DFT results

## Co-Pt compound CoPt3 [I4/mmm, No. 139]
HISS results
density of states within about 0.2 eV of the Fermi level: 0.586 states/eV per atom
spin polarisation near the Fermi level: -48.71 %
largest spin moment on one atom: 2.466 μB
experimental value: CoPt3 (Cu3Au type, Pm-3m): ordered moment 1.64 μB (for Co, atomically ordered)

## C20H10N4O2 [P-1, No. 2], at p = 2 GPa
r²SCAN+D3(BJ) results
volume: 9 Å³ per atom
experimental value: C20H10N4O2 (P-1) at ambient pressure: volume 10.30 Å³/atom (296 K, diffraction)